DFT results

* fcc Cu: DFT-PBEsol average DOS within approximately ±0.2 eV of the Fermi level 0.312 states/eV per atom, avg. Fermi velocity vF 10.67 10⁵ m/s
* FeB-type MnB, (001) biaxial strain, ε = +3%: DFT-PBEsol (remark: doubtful) strain energy Es 24.61 meV atom⁻¹
* Zr2MgO5 in Cmcm, No. 63: DFT-PBEsol average electron effective mass 1.46 m₀
* Lu2AgNaO4 in I-4m2, No. 119: MACE-MPA-0 (machine-learned potential) compression modulus 116 GPa
* WSi2O6 in C222: DFT-PBEsol V/N 15.3 A^3/atom
* Ru2Ba3LiO9 in P63/mmc, No. 194: MACE-MPA-0 (machine-learned potential) (remark: not the ground state) formation enthalpy -2.03 eV per atom
* 2H-ScCuO2 in P63/mmc, No. 194: DFT-HSE06 calculated energy band gap 3.68 eV [lab value: ScCuO2 (phase not stated): optical gap = 3.3 eV]
* NbTa2Ti3C6 in P3m1, No. 156: DFT-PBE (remark: doubtful: it includes the strain energy of another functional's geometry) formation enthalpy -0.79 eV per atom
* In6NP3Sb2 in P3m1, No. 156: PET-OMat-S (machine-learned potential) V/N 27.7 A^3/atom
* InNi6As in P4/mmm, No. 123: DFT-PBE (remark: doubtful) average DOS within approximately ±0.2 eV of the Fermi level 0.629 states/eV per atom
* CrSr2O4 in Fmmm, No. 69: PET-OMat-S (machine-learned potential) (remark: not the ground state) V/N 13.5 A^3/atom [lab value: CrSr2O4 (Pna21): volume = 14.80 Å³/atom (diffraction)]
* TaScO4 in P-4m2, No. 115, same cell size and shape as YTaO4: DFT-PBE (remark: doubtful) average electron effective mass 0.70 m₀
* ordered Hf0.75Ti0.25S2 in P2/m, No. 10: PBE+D3(BJ) V/N 20.7 A^3/atom
* In6WO12 in R-3, +4.5% biaxial strain in the (0001) plane: DFT-PBEsol directional harmonic mean hole mass ⟨1/mh*⟩⁻¹ 4.267 m₀, mean biaxial stress (tension positive) 9.123 GPa
* Rb2TeCl3Br3 in R3m, No. 160, [11-20] axis strained uniaxially by +4.5%: DFT-PBE (remark: doubtful) average electron effective mass 0.49 m₀
* ordered In0.25Sc0.25Al0.5N in R-3m, No. 166: DFT-PBEsol calculated energy band gap 1.44 eV
* TaReSe3Te in P3m1, at 1.5 GPa: PBE+D3(BJ) V/N 20.9 A^3/atom
* InZnMg14 in Amm2, No. 38: PET-OMat-S (machine-learned potential) V/N 22.2 A^3/atom
* AlCuPt in F-43m, No. 216: PET-OMat-S (machine-learned potential) lowest optical phonon frequency at Γ (imaginary shown as negative) 157.3 cm-1
* NaCl-type HfC: DFT-PBEsol (remark: doubtful) formation enthalpy -1.03 eV per atom [lab value: formation enthalpy = -230.3 kJ/mol (B1, 298 K)]
* elpasolite BiNaCs2Br6: B3LYP calculated lowest direct band-gap energy E_dir 4.532 eV
* TaCo3 in R-3m, +4.5% uniaxial strain along [0001]: DFT-PBE cell length a 5.106 Å, c lattice constant 19.58 Å, crystal density 12.09 g/cm^3, mean nearest-neighbour distance 2.491 Å, minimum first-shell distance around Co 2.428 Å, distance from cobalt to the furthest atom in its first coordination sphere 2.687 Å [lab value: unstrained TaCo3 (α, Cu3Au type, Pm-3m): density = 12.25 g/cm³ (X-ray density, metastable phase, X-ray diffraction); unstrained TaCo3 (R-3m): a = 5.186, c = 18.87 Å (diffraction)]
* Hf2TiVN4 in Cmmm, -1% biaxial strain in the (001) plane: DFT-PBEsol V/N 10.2 A^3/atom
* PtMoS4 in P-6m2: DFT (LDA) (remark: doubtful: it includes the strain energy of another functional's geometry) formation enthalpy -0.47 eV per atom